First-principles data

Calculations on Mg2GaSbO6 (R3) (temperature: 300) with r2SCAN meta-GGA yield a phonon thermal conductivity along the c axis at 300 K from r2SCAN Boltzmann transport calculations of 10.31 W/m·K.

Calculations on TlGaTe<sub>2</sub> (thallium gallium telluride) (I4/mcm, #140) with an optimally tuned hybrid with spin-orbit coupling yield a calculated bandgap of 0.88 eV. In the lab, it shows a band gap of 0.84 eV (thermal gap from electrical transport).

Calculations on NaMnAs (sodium manganese arsenide) (P4/nmm, #129) with r2SCAN meta-GGA yield a calculated E<sub>g</sub> (direct) of 1.31 eV.

With r2SCAN meta-GGA, we obtain for Sc<sub>3</sub>RuB<sub>7</sub> (scandium ruthenium boride) (Cmcm, #63) a mass per unit volume of 4.63 g cm⁻³, a decomposition energy (negative if stable) of 23 meV atom⁻¹, an E<sub>coh</sub> of 6.43 eV per atom and a N(E<sub>F</sub>) of 0.28 per eV per atom.

Calculations on CaCuSn intermetallic (P6<sub>3</sub>/mmc, #194) with G0W0@r2SCAN yield a G0W0 electron lifetime at 2 eV of 7.2 fs, a single-shot GW inelastic MFP of excited electrons at 2 eV of 4.2 nm, a single-shot GW inelastic MFP of excited electrons at 5 eV of 0.9 nm, a hot-hole lifetime at 2 eV (G0W0) of 4.5 fs and a hot-hole inelastic mean free path λ<sub>h</sub> at 2 eV from one-shot GW of 2.1 nm.

Calculations on o-P<sub>2</sub>O<sub>5</sub> with r2SCAN+rVV10 yield a bulk modulus of 50 GPa. Experimentally, P2O5 (amorphous) has a bulk modulus of 24.8 GPa (293 K).

Calculations on ordered Zr<sub>0.5</sub>Ti<sub>1.5</sub>As (I4mm, #107) with r2SCAN+rVV10 yield a mean atomic volume of 16.7 Å^3/atom.

With r2SCAN meta-GGA, we obtain for Hf<sub>2</sub>AlSi (hafnium aluminum silicide) (Amm2, #38) a bulk modulus of 139 GPa.

Calculations on CrTi<sub>2</sub>O<sub>5</sub> (chromium titanium oxide) (P-1, #2) with Boltzmann equation in r2SCAN+U yield a coherence fraction κ<sub>C</sub>/κ<sub>L</sub> at 300 K (r2SCAN+U, BTE) of 3.63 % and a r2SCAN+U BTE mode-averaged phonon linewidth normalized by frequency at 300 K of 1.15 %.

Calculations on ZnBeO2 (Pna21) (temperature: 300) with Boltzmann equation in PET-MAD, on a structure that the potential relaxed and DFT didn't yield an off-diagonal fraction κ<sub>OD</sub>/κ<sub>L</sub> at 300 K (phonon Boltzmann transport, MLFF) of 1.72 %, a 4ph share of the total scattering rate of heat-carrying phonons at 300 K (phonon BTE with an ML potential) of 4.3 %, a κ-weighted median phonon MFP (MLIP, BTE, 300 K) of 150.4 nm, a BTE-calculated a-axis lattice thermal conductivity κ<sub>L</sub> at T = 300 K using a machine learning potential (MLP) of 18.36 W/m·K, a lattice thermal conductivity along the b axis at 300 K from the Boltzmann transport equation with a machine-learning potential of 21.59 W/m·K and a κ<sub>L</sub> along c at 300 K (MLIP-BTE) of 22.83 W/m·K.

With Ziman's formula (on r2SCAN's electron-phonon coupling, with PBEsol's spin-orbit correction), we obtain for Sc<sub>2</sub>Pt intermetallic (Pnma, #62) a phonon-limited TCR at 300 K (r2SCAN, including any SOC correction) of 0.358 % per K.

With r2SCAN+U, we obtain for rhombohedral ZnMnTi2O6 (R3, rhombohedral) a calculated bandgap of 2.27 eV.